Simulation summary

PET-OMat-S (machine-learned potential) predicts that trigonal NbLiO₃ (-2% biaxial strain in the (0001) plane) has a mean atomic volume of 11 Å3/atom. In experiments on unstrained NbLiO3 (R3c), the volume is 10.62 Å³/atom (diffraction).
optB88-vdW predicts that Nb2Sn [Cmmm] has a mean atomic volume of 20 Å3/atom.
DFT (PBEsol) predicts that SnZnP₂ [P-4m2] (at 8 GPa) has a mean atomic volume of 20 Å3/atom.
PET-MAD-S 1.6+D3(BJ) (machine-learned potential) predicts that PoO₂ [Fm-3m] (+2% biaxial strain in the (001) plane) has a mean atomic volume of 14 Å3/atom. In experiments on unstrained PoO2 (Fm-3m), the volume is 15.33 Å³/atom (diffraction).
OFR2 predicts that SrMg2N2 [P-3m1] (+1.5% uniaxial strain along [1-100]) has a mean atomic volume of 14 Å3/atom.
rigid-ion Morse (force field) gives Li₂O [P4₂/mnm] (started as P42/mnm) a mean atomic volume of 10 Å3/atom. Measurements on Li2O (Fm-3m) find a volume of 8.26 Å³/atom (diffraction).
vdW-DF2 predicts that IrCdNaH₆ [F-43m] has a mean atomic volume of 10 Å3/atom.
DFT (PBEsol) predicts that YAgS2 [P-421m] has a mean atomic volume of 21 Å3/atom.
DFT (r2SCAN) predicts that Al₃B₂As₅ [Imm2] (+3% biaxial strain in the (100) plane) has a mean atomic volume of 20 Å3/atom.
rev-vdW-DF2 predicts that SiC [P-6m2] (-0.5% uniaxial strain along [11-20]) has a mean atomic volume of 14 Å3/atom. When unstrained SiC (R3m) is measured, the volume is 10.35 Å³/atom (diffraction).
r2SCAN+rVV10 gives W₄SeS₃Te₄ [Pm] a mean atomic volume of 22 Å3/atom.
hybrid DFT (HSE06) gives SnGaAl₅ [P4/mmm] a mean atomic volume of 19 Å3/atom.
hybrid DFT (HSE06) predicts that Pd₃TaTi₂Ge₃ [Amm2] has a mean atomic volume of 15 Å3/atom.
MACE-MPA-0 (machine-learned potential) gives Ag₂Sb [Fm-3m] a mean atomic volume of 24 Å3/atom.
PET-OMat-S (machine-learned potential) gives AlPO₄ [P2₁] (+2.4% biaxial strain in the (001) plane) a mean atomic volume of 17 Å3/atom. Measurements on unstrained AlPO4 (P3121) find a volume of 12.86 Å³/atom (diffraction).
optB88-vdW gives Ti₄PN₂S [P-6m2] a mean atomic volume of 12 Å3/atom.
hybrid DFT (HSE06) gives WAs₂ [C2/m] (-1% biaxial strain in the (001) plane) a mean atomic volume of 16 Å3/atom.
hybrid DFT (HSE06) gives L10 PdMn (remark: not the ground state) a mean atomic volume of 16 Å3/atom. Experimentally, it has a volume of 14.84 Å³/atom (diffraction).
MACE-MPA-0 (machine-learned potential) gives GaY₂Lu₃N₆ [P-6m2] a mean atomic volume of 16 Å3/atom.
DFT (PBEsol) gives AlScN₂ [P4/nmm] (at 3 GPa) a mean atomic volume of 10 Å3/atom.
r2SCANh predicts that OsRbF₆ [R-3] has a mean atomic volume of 16 Å3/atom.
DFT (PBEsol) gives RhIr₂ScB₂ [Cmmm] a mean atomic volume of 13 Å3/atom.
PET-OMat-S (machine-learned potential) gives Ni₂LuCaAs₂ [P-3m1] a mean atomic volume of 19 Å3/atom.
PET-OMAD-S (machine-learned potential) predicts that AlNbTiC [P6₃mc] has a mean atomic volume of 14 Å3/atom.